formula & symmetry & system & functional & remark & result & experimental value \\
\hline
InGaAlP3 & P3m1 & -3% biaxial strain in the (0001) plane & GFN1-xTB (tight binding) & - & strain energy 19.58 meV per atom; mean in-plane normal stress in the tension-positive convention -4.669 GPa & - \\
SbSI (antimony sulfoiodide) & P2$_{1}$/m, no. 11 & uniaxial strain ε = -0.5% along [100] & PBE+D3(BJ) & - & atomic volume 31.6 A^3/atom & unstrained SbSI (Pnma): volume = 29.73 Å³/atom (diffraction) \\
Ru$_{2}$Pt & P6$_{3}$/mmc, no. 194 & - & LDA (VWN) & - & electronic DOS in a window of about ±0.2 eV centered on the Fermi energy 1.142 states/eV per atom & - \\
PtCd$_{3}$Se$_{3}$Te & P4/mmm, no. 123 & at the lattice parameters of PtGe$_{3}$Se$_{3}$Te & DFT (PBE) & doubtful & electronic DOS in a window of about ±0.2 eV centered on the Fermi energy 0.265 states/eV per atom & - \\
ordered Ge$_{0.5}$Sn$_{0.5}$Se$_{1.5}$Te$_{0.5}$ & P3m1, no. 156 & - & DFT-LDA & - & electronic DOS in a window of about ±0.2 eV centered on the Fermi energy 0.377 states/eV per atom & - \\
Ti$_{3}$MoRuCo & P4mm, no. 99 & (001) plane strained biaxially by +0.5% & MACE-MPA-0 (machine-learned potential) & - & strain energy 0.783 meV per atom; mean in-plane normal stress in the tension-positive convention 1.716 GPa & - \\
HgB$_{2}$ZrO$_{6}$ & R$\bar{3}$, no. 148 & - & DFT (PBE) & - & calculated direct gap E$_{g}$,dir 2.983 eV & - \\
Ca$_{3}$SbPO$_{8}$ & R3m, no. 160 & - & LAK & - & electron effective mass 0.48 m0 & - \\
RbTlBi$_{2}$O$_{4}$ & C2, no. 5 & uniaxial strain ε = +1% along [100] & HSE06@PBE & - & calculated bandgap 3.09 eV & - \\
GeSi7 & R3 & -4.5% biaxial strain in the (0001) plane, other dimensions held & DFT-LDA & - & calculated bandgap 0.00 eV & - \\
WGeSi & I4mm, no. 107 & (001) plane strained biaxially by -3% & DFT (PBEsol) & - & atomic volume 13.5 A^3/atom & - \\
FePd (iron palladium) & R$\bar{3}$m, no. 166 & - & DFT (PBEsol) & - & atomic volume 13.3 A^3/atom & - \\